First-principles data

RbO2Cl in Cmcm, #63 by DFT (PBEsol) → mean atomic volume 20 A^3/atom
YLa3O in Pm-3m, #221, external pressure of 0.5 GPa by r2SCAN+SOC → mean atomic volume 28 A^3/atom
Au4Sr7Ba in P3m1, #156 by DFT (r2SCAN) → mean atomic volume 43 A^3/atom
zinc-blende CdS by DFT (PBEsol) → mean atomic volume 25 A^3/atom; vs experiment: volume 24.81 Å³/atom (diffraction)
Al5P3BiSb in R3m, #160 by DFT (PBEsol) → mean atomic volume 24 A^3/atom
Hg2SSe in Pmn21, #31 by DFT (r2SCAN) → mean atomic volume 28 A^3/atom
Ni4CdSc in F-43m, #216, -2% [001] uniaxial strain by hybrid DFT (HSE06) → mean atomic volume 13 A^3/atom
Ni6HfSb in P4/mmm, #123 by DFT (r2SCAN) → mean atomic volume 13 A^3/atom
Pd3Mg2Sb in P-3m1, #164 by optB88-vdW → mean atomic volume 17 A^3/atom
NaSbS2 in C2/c, #15 by PET-MAD-S 1.6 (machine-learned potential) → mean atomic volume 24 A^3/atom; vs experiment: NaSbS2 (P-1): volume 23.95 Å³/atom (diffraction)
NiPtGe2 in Pmc21, #26 by DFT (r2SCAN) → mean atomic volume 15 A^3/atom
SnNi8Y2Ge in Immm, #71 by DFT (PBEsol) → mean atomic volume 14 A^3/atom